DFT results

GaSe, sheet, +0.8% biaxial strain in its plane / PET-MAD-S 1.6 (machine-learned potential) (remark: without LO-TO splitting) / highest phonon wavenumber at q = 0 (without LO–TO splitting) 296 cm^-1
NaCl-type TlI, under biaxial strain of +0.5% in the (001) plane / HSE06@PBE / theoretical Eg^dir 2.751 eV [measured: unstrained TlI (Cmcm): band gap = 2.8 eV]
tetragonal TaNb₂VO₁₀ in P4mm / GGA-PBEsol / atomic volume 17.8 Å³/atom
In3GaP4 in Cm, -0.5% uniaxial strain along [001] / HSE06@PBE / theoretical E_gap 1.34 eV [measured: In0.75Ga0.25P (P63mc): band gap = 1.6 eV (nanostructure, 10 K, photoluminescence assigned to band-to-band emission)]
tetragonal TiSiC₂ in P-4m2 / DFT-LDA / lowest Γ-point phonon frequency excluding acoustic modes (imaginary reported as negative) 259.2 cm^-1
Ge13Si3 in Cm / GGA-PBEsol (remark: doubtful: it includes the strain energy of another functional's geometry) / formation energy from the elements 0.02 eV per atom
orthorhombic ZrWSi₄ in F222 / MACE-MPA-0 (machine-learned potential) (remark: without LO-TO splitting) / highest phonon wavenumber at q = 0 (without LO–TO splitting) 375 cm^-1
Pb4SSeTe2 in Pmm2, +1.6% biaxial strain in the (001) plane, other dimensions held / GFN1-xTB (tight binding) / strain energy per atom 8.188 meV per atom / average in-plane stress (tensile positive) 2.948 GPa
orthorhombic MgPdF₄ in Cmmm / MACE-MPA-0 (machine-learned potential) / atomic volume 13.0 Å³/atom
Sr2ZrTiO6 in Amm2 / rigid-ion Morse (force field) (remark: doubtful) / lowest Γ-point phonon frequency excluding acoustic modes (imaginary reported as negative) 93.24 cm^-1
In2GaNAs2 in P3m1 / r2SCAN meta-GGA (remark: doubtful: the cell is unstable against strain in DFT) / elastic stiffness coefficient c11 36.91 GPa / elastic stiffness coefficient c12 120.0 GPa / elastic stiffness coefficient c13 44.70 GPa / elastic stiffness coefficient c33 158.3 GPa / elastic stiffness coefficient c44 26.27 GPa
rhombohedral KGeI₃ in R3m / HSE06@PBE / theoretical Eg^dir 1.395 eV